When monoclinic intermetallic NiAl5 (C2/m) (+1.5% biaxial strain in the (001) plane) is calculated with GGA-PBEsol, the theoretical band gap is 0.00 eV.

As measured, unstrained YNi4B (P6/mmm) has a band gap of 0 eV (a metal, no gap). We ran DFT-LDA on hexagonal yttrium nickel boride YNi4B (P6/mmm) (+3.6% biaxial strain in the (10-10) plane, other dimensions held) and found that its theoretical band gap is 0.00 eV.

When rhombohedral cadmium zinc tin oxide CdZnSn2O6 (R3) (+1% biaxial strain in the (0001) plane, other dimensions held) is calculated with PBE0@PBE, the theoretical band gap is 3.48 eV.

When In6SbBi5 (Pmm2) (+1% biaxial strain in the (001) plane) is calculated with WC, the theoretical band gap is 0.00 eV.

We ran HSE06@PBE on orthorhombic lead hafnium tin oxide Pb2HfSnO6 (Pmm2) (-0.8% uniaxial strain along [100]) and found that its theoretical band gap is 3.55 eV.

Experiment gives unstrained InSe (P63/mmc) a band gap of 1.28 eV. When beta-InSe (P63/mmc) (-4.5% biaxial strain in the (0001) plane) is calculated with HSE06@PBE, the theoretical band gap is 1.79 eV.

We ran GGA-PBE on trigonal silver copper chloride AgCuCl2 (P3m1) (+3.6% biaxial strain in the (0001) plane, other dimensions held) and found that its theoretical band gap is 0.29 eV.

When trigonal intermetallic CoFeNi (P3m1) is calculated with PW91, the theoretical band gap is 0.00 eV.